r2SCAN run on GdInO3 (P63cm), at 600 K finished: κL along a = 5.6 W/m-K, b-axis lattice thermal conductivity = 5.6 W/m-K, κ_lat (c axis) = 6.3 W/m-K
r2SCAN run on AlGa3O6 (P-1), 600 K finished: κL along a = 8.2 W/m-K, b-axis lattice thermal conductivity = 6.4 W/m-K, κ_lat (c axis) = 7.8 W/m-K
r2SCAN run on scandium tellurate (P321), 300 K finished: lattice thermal conductivity = 7.2 W/m-K, isotopically pure lattice thermal conductivity = 7.3 W/m-K, lattice thermal conductivity including grain-boundary scattering (100 nm grains) = 4.4 W/m-K, lattice thermal diffusivity = 2.8 mm²/s, isochoric heat capacity per unit volume = 2.56 MJ/(m³ K), anharmonic phonon line width in % of frequency (heat-capacity-weighted average) = 1.3
r2SCAN run on Ca2NiN2 (I4/mmm), at 600 K finished: κL along a = 5.8 W/m-K, b-axis lattice thermal conductivity = 5.8 W/m-K, κ_lat (c axis) = 8.5 W/m-K
r2SCAN run on CaHgO2 (R-3m), 300 K finished: κL along a = 14 W/m-K, b-axis lattice thermal conductivity = 14 W/m-K, κ_lat (c axis) = 22 W/m-K
r2SCAN run on BeLa3S7Sc (P63), 300 K finished: lattice thermal conductivity = 2.2 W/m-K, isotopically pure lattice thermal conductivity = 2.2 W/m-K, lattice thermal conductivity including grain-boundary scattering (100 nm grains) = 1.6 W/m-K, lattice thermal diffusivity = 1.4 mm²/s, isochoric heat capacity per unit volume = 1.61 MJ/(m³ K), anharmonic phonon line width in % of frequency (heat-capacity-weighted average) = 1.9
r2SCAN+rVV10 run on AgAlCd2Te4 (I-42m), 300 K finished: κL along a = 2.1 W/m-K, b-axis lattice thermal conductivity = 2.1 W/m-K, κ_lat (c axis) = 2.1 W/m-K
r2SCAN+U run on copper(I) chromite (R-3m), 300 K finished: lattice thermal conductivity = 66 W/m-K, isotopically pure lattice thermal conductivity = 69 W/m-K, lattice thermal conductivity including grain-boundary scattering (100 nm grains) = 29 W/m-K, lattice thermal diffusivity = 23 mm²/s, isochoric heat capacity per unit volume = 2.83 MJ/(m³ K), anharmonic phonon line width in % of frequency (heat-capacity-weighted average) = 0.87; vs measured: thermal conductivity = 5.5 W/(m K) (polycrystal, 300 K)
r2SCAN run on KLiS (P4/nmm), 600 K finished: κL along a = 1.9 W/m-K, b-axis lattice thermal conductivity = 1.9 W/m-K, κ_lat (c axis) = 1.1 W/m-K
r2SCAN+rVV10 run on Br10PdY6 (P-1), 600 K finished: lattice thermal conductivity = 0.49 W/m-K, isotopically pure lattice thermal conductivity = 0.49 W/m-K, lattice thermal conductivity including grain-boundary scattering (100 nm grains) = 0.44 W/m-K, lattice thermal diffusivity = 0.37 mm²/s, isochoric heat capacity per unit volume = 1.33 MJ/(m³ K), anharmonic phonon line width in % of frequency (heat-capacity-weighted average) = 7.0
r2SCAN+U run on ZrMoO4 (C2/m), at 300 K finished: κL along a = 16 W/m-K, b-axis lattice thermal conductivity = 17 W/m-K, κ_lat (c axis) = 28 W/m-K
r2SCAN run on Sr2EuCu2GaO7 (Ima2), at 600 K finished: lattice thermal conductivity = 1.9 W/m-K, isotopically pure lattice thermal conductivity = 1.9 W/m-K, lattice thermal conductivity including grain-boundary scattering (100 nm grains) = 1.8 W/m-K, lattice thermal diffusivity = 0.64 mm²/s, isochoric heat capacity per unit volume = 3.00 MJ/(m³ K), anharmonic phonon line width in % of frequency (heat-capacity-weighted average) = 5.9
r2SCAN+rVV10 run on AsSBr (P21/c), at 600 K finished: lattice thermal conductivity = 0.52 W/m-K, isotopically pure lattice thermal conductivity = 0.52 W/m-K, lattice thermal conductivity including grain-boundary scattering (100 nm grains) = 0.48 W/m-K, lattice thermal diffusivity = 0.33 mm²/s, isochoric heat capacity per unit volume = 1.56 MJ/(m³ K), anharmonic phonon line width in % of frequency (heat-capacity-weighted average) = 4.8
r2SCAN run on CuMg5O6 (C2/m), 600 K finished: κL along a = 6.3 W/m-K, b-axis lattice thermal conductivity = 6.9 W/m-K, κ_lat (c axis) = 6.3 W/m-K
r2SCAN run on Pa6NpN12 (R-3), at 600 K finished: κL along a = 4.5 W/m-K, b-axis lattice thermal conductivity = 4.5 W/m-K, κ_lat (c axis) = 4.9 W/m-K
r2SCAN+rVV10 run on MnPSe4 (C2/m), 600 K (remark: metallic, and in good metals electrons carry most of the heat; the lattice part leaves out scattering by electrons, so may be too high) finished: lattice thermal conductivity = 4.5 W/m-K, isotopically pure lattice thermal conductivity = 4.5 W/m-K, lattice thermal conductivity including grain-boundary scattering (100 nm grains) = 3.5 W/m-K, lattice thermal diffusivity = 2.4 mm²/s, isochoric heat capacity per unit volume = 1.91 MJ/(m³ K), anharmonic phonon line width in % of frequency (heat-capacity-weighted average) = 3.9
r2SCAN+U run on As2BaCrO8 (C2/m), 300 K finished: κL along a = 2.3 W/m-K, b-axis lattice thermal conductivity = 3.7 W/m-K, κ_lat (c axis) = 1.7 W/m-K
r2SCAN run on La2H4S (R-3m), at 600 K finished: κL along a = 7.1 W/m-K, b-axis lattice thermal conductivity = 7.1 W/m-K, κ_lat (c axis) = 4.5 W/m-K
r2SCAN run on magnesium fluorotitanate (R-3), 300 K finished: lattice thermal conductivity = 4.1 W/m-K, isotopically pure lattice thermal conductivity = 4.2 W/m-K, lattice thermal conductivity including grain-boundary scattering (100 nm grains) = 3.8 W/m-K, lattice thermal diffusivity = 1.6 mm²/s, isochoric heat capacity per unit volume = 2.52 MJ/(m³ K), anharmonic phonon line width in % of frequency (heat-capacity-weighted average) = 3.1
r2SCAN run on FO4RhS (P-1), 600 K finished: κL along a = 2.6 W/m-K, b-axis lattice thermal conductivity = 3.7 W/m-K, κ_lat (c axis) = 2.9 W/m-K
r2SCAN run on Ga2SbP (I-42d), at 300 K finished: lattice thermal conductivity = 28 W/m-K, isotopically pure lattice thermal conductivity = 29 W/m-K, lattice thermal conductivity including grain-boundary scattering (100 nm grains) = 8.6 W/m-K, lattice thermal diffusivity = 18 mm²/s, isochoric heat capacity per unit volume = 1.57 MJ/(m³ K), anharmonic phonon line width in % of frequency (heat-capacity-weighted average) = 0.50
r2SCAN+rVV10 run on ZnAl2Te2Se2 (P1), at 300 K finished: κL along a = 6.7 W/m-K, b-axis lattice thermal conductivity = 7.3 W/m-K, κ_lat (c axis) = 8.3 W/m-K
r2SCAN run on pyrope (Al2Mg3O12Si3), 600 K finished: lattice thermal conductivity = 2.6 W/m-K, isotopically pure lattice thermal conductivity = 2.7 W/m-K, lattice thermal conductivity including grain-boundary scattering (100 nm grains) = 2.5 W/m-K, lattice thermal diffusivity = 0.66 mm²/s, isochoric heat capacity per unit volume = 3.87 MJ/(m³ K), anharmonic phonon line width in % of frequency (heat-capacity-weighted average) = 7.7
r2SCAN+rVV10 run on bismuth disulfide (C2/m), 300 K finished: lattice thermal conductivity = 2.3 W/m-K, isotopically pure lattice thermal conductivity = 2.3 W/m-K, lattice thermal conductivity including grain-boundary scattering (100 nm grains) = 1.8 W/m-K, lattice thermal diffusivity = 1.6 mm²/s, isochoric heat capacity per unit volume = 1.45 MJ/(m³ K), anharmonic phonon line width in % of frequency (heat-capacity-weighted average) = 4.2
r2SCAN run on CuS3SrY (Pnma), 300 K finished: lattice thermal conductivity = 2.4 W/m-K, isotopically pure lattice thermal conductivity = 2.5 W/m-K, lattice thermal conductivity including grain-boundary scattering (100 nm grains) = 1.9 W/m-K, lattice thermal diffusivity = 1.4 mm²/s, isochoric heat capacity per unit volume = 1.76 MJ/(m³ K), anharmonic phonon line width in % of frequency (heat-capacity-weighted average) = 1.9
r2SCAN+U run on BaMn3O14P4 (P21/c), 600 K finished: κL along a = 1.5 W/m-K, b-axis lattice thermal conductivity = 1.2 W/m-K, κ_lat (c axis) = 1.5 W/m-K
r2SCAN+U run on CrFeLa2O6 (P21/c), 300 K finished: κL along a = 5.2 W/m-K, b-axis lattice thermal conductivity = 4.4 W/m-K, κ_lat (c axis) = 4.7 W/m-K
r2SCAN+rVV10 run on Ge3Se2Te (P3m1), 300 K finished: κL along a = 2.5 W/m-K, b-axis lattice thermal conductivity = 2.5 W/m-K, κ_lat (c axis) = 1.2 W/m-K
r2SCAN+rVV10 run on PbS (Pnma), at 300 K finished: lattice thermal conductivity = 1.8 W/m-K, isotopically pure lattice thermal conductivity = 1.8 W/m-K, lattice thermal conductivity including grain-boundary scattering (100 nm grains) = 1.5 W/m-K, lattice thermal diffusivity = 1.2 mm²/s, isochoric heat capacity per unit volume = 1.52 MJ/(m³ K), anharmonic phonon line width in % of frequency (heat-capacity-weighted average) = 5.2; vs measured: PbS (galena, Fm-3m): thermal conductivity = 2.28 W/(m K) (polycrystal, 298 K)
r2SCAN run on Al5As2PSe3 (Pmm2), 300 K finished: lattice thermal conductivity = 14 W/m-K, isotopically pure lattice thermal conductivity = 15 W/m-K, lattice thermal conductivity including grain-boundary scattering (100 nm grains) = 7.1 W/m-K, lattice thermal diffusivity = 9.3 mm²/s, isochoric heat capacity per unit volume = 1.54 MJ/(m³ K), anharmonic phonon line width in % of frequency (heat-capacity-weighted average) = 0.56
r2SCAN run on S4SnZn2 (I-42m), 300 K finished: κL along a = 8.5 W/m-K, b-axis lattice thermal conductivity = 8.5 W/m-K, κ_lat (c axis) = 13 W/m-K
r2SCAN+rVV10 run on Ba2GeSe2Te2 (P21/m), 300 K finished: κL along a = 0.84 W/m-K, b-axis lattice thermal conductivity = 0.96 W/m-K, κ_lat (c axis) = 0.93 W/m-K